1. YSc3In2N6 in P3m1: SOGGA formation energy -1.3 eV/atom
2. Cd2Pb2STe3 in P3m1: DFT (PBEsol) hole mass (harmonic mean over directions) 0.530 m_e
3. orthorhombic Ba₃PbSbSe₂Br in Immm: PET-OMAD-S (machine-learned potential) formation energy -1.4 eV/atom
4. VPdGeSi in Pmn21, on the lattice of HfPdGeSi: HISS calculated band gap 0.0 eV
5. trigonal ReSn₂S₂Se₄ in P3m1: rev-vdW-DF2 (remark: doubtful: it includes the strain energy of another functional's geometry) formation energy -0.2 eV/atom
6. rhombohedral Ag₂CaSnCl₆ in R3: DD-RSH-CAM calculated smallest direct gap 5.596 eV
7. orthorhombic CaPdH₄ in Immm: DFT (PBEsol) volume 10 Å³/atom
8. orthorhombic CdGePAs in I2₁2₁2₁: PET-OMAD-S (machine-learned potential) mean lattice thermal conductivity at 300 K 7.278 W/(m K), mean lattice thermal conductivity at 300 K with a single isotope of each element 7.433 W/(m K)
9. rhombohedral PbCdSe₂ in R3m, keeping the HgCdSe₂ lattice: MACE-MPA-0 (machine-learned potential) (remark: without LO-TO splitting) highest zone-center phonon 205 cm-1
10. monoclinic Mg₂CdSc₆In₃ in C2/m: r2SCAN meta-GGA (remark: without LO-TO splitting) highest zone-center phonon 286 cm-1
11. tetragonal Y₃Zn₂Ga in P4/mmm: DFT (PBEsol) elastic constant C33 99.98 GPa, elastic constant C44 55.69 GPa, Poisson's ratio (Hill average) 0.271, longitudinal speed of sound in a polycrystal 4.498 km/s, transverse speed of sound in a polycrystal 2.523 km/s, elastic Debye temperature 298.8 K
12. orthorhombic Mg₂VO₃ in Immm: MGGAC (remark: doubtful) hole mass (harmonic mean over directions) 3.524 m_e
13. gamma-GaSe in R3m, -0.8% uniaxial strain along [11-20]: r2SCAN+D3(BJ) energy relative to the unstrained cell 0.472 meV/atom, uniaxial stress, positive in tension -0.779 GPa
14. AlB2-type VB2 in P6/mmm: GW (G0W0@PBEsol) calculated band gap 0.0 eV [experiment: band gap 0 eV (a metal, no gap)]
15. cristobalite-type PNO in I2₁2₁2₁, -1.6% [100] uniaxial strain: RS-DDH calculated smallest direct gap 8.610 eV
16. MoSi2-type Zr₂Pd in I4/mmm: BEEF-vdW (remark: without LO-TO splitting) highest zone-center phonon 222 cm-1
17. tetragonal Ag₂CuAuSb₂ in P-4m2: optB88-vdW volume 21 Å³/atom
18. orthorhombic LaRhGa₃ in Fmm2: r2SCAN meta-GGA density of states within about 0.4 eV of the Fermi level 0.545 states/eV per atom, highest zone-centre vibration of the computed cell 241.6 cm⁻¹
19. monoclinic ScOI in C2/m: r2SCAN+D3(BJ)-ATM volume 22 Å³/atom
20. cubic VMo₃ in Fm-3m: DFT-LDA density of states within about 0.2 eV of the Fermi level 0.544 states/eV per atom, mean Fermi velocity 6.622 10⁵ m/s, shear modulus (Hill average) 113.7 GPa, Young's modulus (Hill average) 299.8 GPa, elastic constant C11 487.5 GPa, elastic constant C12 169.0 GPa
21. CdAs2PbO6 in R3: HSE06 hybrid DFT calculated band gap 2.1 eV
22. monoclinic ZnCdTe₂ in Cm: revPBE0 highest zone-centre vibration of the computed cell 167.8 cm⁻¹
23. cubic BeSe₂ in Pa-3: r2SCAN+D3(BJ)-ATM lowest optical phonon at the zone centre (negative if imaginary) 122.1 cm⁻¹, birefringence (extraordinary less ordinary index) 0.000
24. orthorhombic Ru₃Sn₂Si in Cmmm: HSE06 hybrid DFT bulk modulus 221 GPa
25. tetragonal In₆P₃As₂Sb in P-4m2: PET-MAD-S 1.6 (machine-learned potential) volume 28 Å³/atom
26. triclinic SrCuAgGeS₃Se in P1, at a pressure of 8 GPa: r2SCAN meta-GGA lowest optical phonon at the zone centre (negative if imaginary) 50.41 cm⁻¹
27. rhombohedral NaBiSe₂ in R-3m: DD-r2SCANH+SOC calculated smallest direct gap 1.391 eV
28. rhombohedral MgSn₄Se₅ in R-3m: r2SCAN meta-GGA formation energy -0.6 eV/atom
29. VWNbRu in F-43m, on the lattice of VWMoRu: r2SCAN meta-GGA (remark: doubtful) mean Fermi velocity 2.838 10⁵ m/s
30. cubic MgCo₂In in Fm-3m: HSE06 hybrid DFT volume 14 Å³/atom
31. 2H-WS₂, +1.12% shear deformation between [11-20] and [0001]: rVV10 energy relative to the unstrained cell 0.106 meV/atom, shear stress 0.160 GPa
32. ThSi2-type YSi₂: SCAN+rVV10 volume 19 Å³/atom [experiment: YSi2 (P6/mmm): volume 17.71 Å³/atom (diffraction)]